Simulation summary

## wurtzite ZnS (P63mc)
LDA results
remark: doubtful: it includes the strain energy of another functional's geometry
ΔHf: -0.90 eV/atom
measured: ZnS (F-43m): formation enthalpy -206 kJ/mol (298 K, thermochemical tables)

## Hf5ZrN6 (P-62m)
PBE results
ΔHf: -1.64 eV/atom

## PdCoSi₂ (P2₁, no. 4)
PBE results
ΔHf: -0.33 eV/atom

## AgCu2Sn (P21/m)
LDA results
ΔHf: 0.03 eV/atom

## Cd2ZnTe3 (C2)
PET-MAD-S 1.6+D3(BJ) (machine-learned potential) results
ΔHf: -0.55 eV/atom

## ZrHf₃SSe₇ (Cm, no. 8)
PBE+D3(BJ) results
ΔHf: -1.38 eV/atom

## SnSiO4 (Pnc2)
r2SCAN results
remark: doubtful: it includes the strain energy of another functional's geometry
ΔHf: -2.27 eV/atom

## TaVC2 (P4/mmm)
LDA results
remark: doubtful: it includes the strain energy of another functional's geometry
ΔHf: -0.54 eV/atom

## BaI2 (Pnma)
PET-OMAD-S (machine-learned potential) results
ΔHf: -1.95 eV/atom
measured: formation enthalpy -602 kJ/mol (298 K)

## NbMoSe4 (Cm)
PBE+D3(BJ) results
ΔHf: -0.76 eV/atom

## RuMoN₂ (Pnnm, no. 58)
PET-MAD-S 1.6 (machine-learned potential) results
ΔHf: 0.00 eV/atom

## Fe₂AsI (P4mm, no. 99), nanosheet, 1L nanosheet
LDA results
remark: doubtful: it includes the strain energy of another functional's geometry
ΔHf: 0.15 eV/atom

## SnGa₂Cd₃O₈ (Cm, no. 8)
BLYP results
ΔHf: -1.56 eV/atom

## MgCuAl2 (Cmcm)
PET-OMat-S (machine-learned potential) results
ΔHf: -0.18 eV/atom
measured: formation enthalpy -63.3 kJ/mol

## Ag2InN2I (I-4m2)
PET-OMAD-S (machine-learned potential) results
ΔHf: 0.52 eV/atom

## HfSnSiO₆ (P2, no. 3)
LDA results
remark: doubtful: it includes the strain energy of another functional's geometry
ΔHf: -2.64 eV/atom